Computed values

Li3LaPBi (#156) by r2SCAN => m_e* 0.42 m0
ZnPbSiSe4 (#82) by PET-MAD-S 1.6+D3(BJ) (machine-learned potential) => V/N 28.5 Å3/atom
ScLaMgO4 (#107), at 8 GPa by PBEsol => V/N 11.5 Å3/atom
rhombohedral Sb (R-3m), +2% biaxial strain in the (0001) plane by PBE => strain energy E_s 6.925 meV/atom, average in-plane stress (tensile positive) 1.755 GPa
3C-SiC (F-43m), -1.2% uniaxial strain along [001] by Tersoff (force field) => strain energy E_s 1.673 meV/atom, σ_uniaxial (tensile > 0) -4.533 GPa
AsGaSe2Te (#160) by rev-vdW-DF2 => D(E) averaged from about 0.2 eV below to about 0.2 eV above E_F 0.171 states/eV per atom
GeSiO4 (P21/c) by PBEsol => minimum distance from Ge to its nearest neighbors 1.863 Å, first-shell Ge bond distance (max.) 1.894 Å
BC8 Sn by LDA (VWN) (remark: doubtful: it includes the strain energy of another functional's geometry) => E − E(diamond structure) 60.67 meV/atom
Zn2SSe (#156) by PET-MAD-S 1.6 (machine-learned potential) (remark: without LO-TO splitting) => highest Γ-point phonon frequency 294 cm-1
Bi3AlO6 (R3) by PBE => V/N 14.6 Å3/atom
rock-salt CsCl (Fm-3m) by PBE (remark: without LO-TO splitting) => highest Γ-point phonon frequency 87 cm-1 [lab value: CsCl (Pm-3m): highest zone-centre phonon = 101 cm⁻¹ (film, far-infrared transmission)]
CuCdPI (Pmm2), at 1 GPa by TPSS => D(E) averaged from about 0.2 eV below to about 0.2 eV above E_F 0.447 states/eV per atom, mean carrier speed at the Fermi energy 4.334 10⁵ m/s
MoReO6 (#123), on the lattice of CrMoO6 by PBE => D(E) averaged from about 0.2 eV below to about 0.2 eV above E_F 0.151 states/eV per atom
Sn2Ge3Te5 (#12) by HSE06 => computed lowest direct bandgap 0.421 eV
BaSrZr2O6 (P4/mmm), -2.4% biaxial strain in the (110) plane by MACE-MPA-0+D3(BJ) (machine-learned potential) => V/N 14.4 Å3/atom
V2TiTaO8 (#8), -3% biaxial strain in the (001) plane by r2SCAN+D3(BJ) => maximum spin magnetic moment on a single atom 1.133 μ_B